First-principles data

| compound | space group | system | observed | theory | V/N [Å^3/atom] |
|---|---|---|---|---|---|
| NiCoCl4 | Imma | - | - | r²SCAN+U | 21 |
| Fe3Cr5S12 | P1 | - | - | DFT-r2SCAN | 18 |
| AgNiMn3O8 | R-3m | - | - | r²SCAN+U | 12 |
| Re4CoAl4 | I4mm | - | - | DFT-r2SCAN | 14 |
| CuMo3S3 | P6_3/mmc | - | - | DFT-r2SCAN | 21 |
| KPt4P | P-1 | no spin | - | DFT-r2SCAN | 26 |
| LiMnSe2 | P3m1 | - | - | r²SCAN+rVV10 | 24 |
| WRe3Al4 | P4mm | - | - | DFT-r2SCAN | 14 |
| ordered SrHf0.5Zr0.5O3 | P2_1/c | - | - | DFT-r2SCAN | 14 |
| LiPb2O2Br | Cm | - | - | r²SCAN+rVV10 | 21 |
| MnRuOs | Amm2 | - | - | DFT-PBE | 13 |
| Rb2LiGaF6 | R-3m | - | volume = 14.17 Å³/atom (diffraction) | DFT-PBE | 15 |
| Ag2BeI4 | I-42m | - | - | r²SCAN+rVV10 | 33 |
| NaLaTa2O7 | I-4m2 | - | - | DFT-HSE06 | 15 |
| KGdZr4S6 | P-3m1 | - | - | DFT-r2SCAN | 20 |
| Cs2RbIrCl6 | Fm-3m | - | - | r²SCAN+rVV10 | 31 |
| Ba2Co2Al2F3 | P4/nmm | nonmagnetic calculation | - | DFT-r2SCAN | 18 |
| TaCuSi2 | P4/nmm | - | - | DFT-r2SCAN | 14 |
| AgPb2(PO4)2 | P-1 | - | - | DFT-r2SCAN | 15 |
| Cs3MgBr4Cl | I4/mcm | - | - | DFT-r2SCAN | 39 |
| Sr2NBr | R-3m | - | volume = 24.37 Å³/atom (diffraction) | DFT-PBE | 25 |
| VO(OH) | Pmn2_1 | - | - | DFT-r2SCAN | 8 |
| CaAlBO4 | I-4 | - | CaAlBO4 (Ccc2): volume = 12.89 Å³/atom (diffraction) | DFT-PBE | 11 |
| ZnMn4S5 | Imm2 | - | - | DFT-r2SCAN | 21 |